Computed values

## half-Heusler ZrCoBi
PBEsol results
calculated smallest direct gap: 1.663 eV

## KLaSn$_{2}$O$_{6}$ (space group P4/mmm, no. 123), P4/mmm starting geometry
PBE0@PBE results
calculated smallest direct gap: 4.499 eV

## o-HfO$_{2}$ (space group Pca2$_{1}$, no. 29)
rev-vdW-DF2 results
calculated smallest direct gap: 4.627 eV
experiment: HfO2 (phase not stated): smallest direct gap 5.9 eV

## polar orthorhombic ZrO$_{2}$
r²SCANh results
calculated smallest direct gap: 5.377 eV
experiment: ZrO2 (monoclinic, P21/c): smallest direct gap 5.3 eV (electron energy loss spectroscopy)

## InI (space group Cmcm, no. 63)
PBE results
calculated smallest direct gap: 1.331 eV

## LuGa$_{3}$O$_{6}$ (space group Cm, no. 8), +1.2% biaxial strain parallel to (010)
PBE results
calculated smallest direct gap: 2.171 eV

## K$_{4}$HgP$_{2}$ (space group R$\bar{3}$m, no. 166)
r2SCAN results
calculated smallest direct gap: 1.369 eV

## NaTaSO2 (space group P4/mmm), +2% biaxial strain in the (110) plane, other dimensions held
HSE06@PBE results
calculated smallest direct gap: 2.519 eV